Calculated properties

r²SCAN+rVV10 gives SrCrO4 (P21/c) a lattice constant a of 6.696 angstrom, a b-axis length of 7.346 angstrom, a cell length c of 8.560 angstrom and a lattice parameter β of 126.84 degrees. Experiment gives it a = 7.065, b = 7.376, c = 6.741 Å (monazite-type, P21/n setting, powder XRD, on the paper's own axes). GGA-PBE gives AlB2-type tantalum diboride (P6/mmm, #191) a lattice constant a of 3.100 angstrom. In the lab, it shows a = 3.078 Å (hexagonal). GGA-PBEsol predicts that B2 RuHf has a lattice constant a of 3.209 angstrom. In experiments on it, a = 3.233 Å (diffraction). optB88-vdW gives CaB6 (Pm-3m) a lattice constant a of 4.136 angstrom. As measured, it has a = 4.153 Å (CaB6 type). HSE06+D3 gives cubic cuprous nitride a lattice constant a of 3.766 angstrom. In experiments on Cu3N (Pm-3m), a = 3.813 Å (anti-ReO3 type). r²SCAN gives rutile zinc difluoride (P42/mnm, #136) a lattice constant a of 4.709 angstrom and a cell length c of 3.130 angstrom. As measured, it has a = 4.7, c = 3.13 Å (rutile). rVV10 gives D022 titanium trialuminide a lattice constant a of 3.838 angstrom and a cell length c of 8.611 angstrom. Measurements on it find a = 3.85, c = 8.6 Å (TiAl3 type (DO22)). r²SCANh predicts that magnesium ferrite (Imma, #74) has a lattice constant a of 5.894 angstrom, a b-axis length of 5.907 angstrom and a cell length c of 8.326 angstrom. r²SCAN predicts that 1T-zirconium(IV) selenide (P-3m1, #164) has a lattice constant a of 3.808 angstrom. In the lab, it shows a = 3.798, c = 6.192 Å (hexagonal). optB86b-vdW gives cubic iron monogermanide a lattice constant a of 4.629 angstrom. As measured, FeGe (P213) has a = 4.7 Å (B20). GGA-PBEsol predicts that FeCo2Si (Fm-3m, #225) has a lattice constant a of 5.549 angstrom. Measurements on it find a = 5.64 Å (Heusler). revPBE+D3 predicts that CaTi2O4-type magnesium chromite has a lattice constant a of 2.810 angstrom, a b-axis length of 9.544 angstrom and a cell length c of 9.699 angstrom. When it is measured, a = 2.851, b = 9.489, c = 9.679 Å (powder, X-ray diffraction, on the paper's own axes).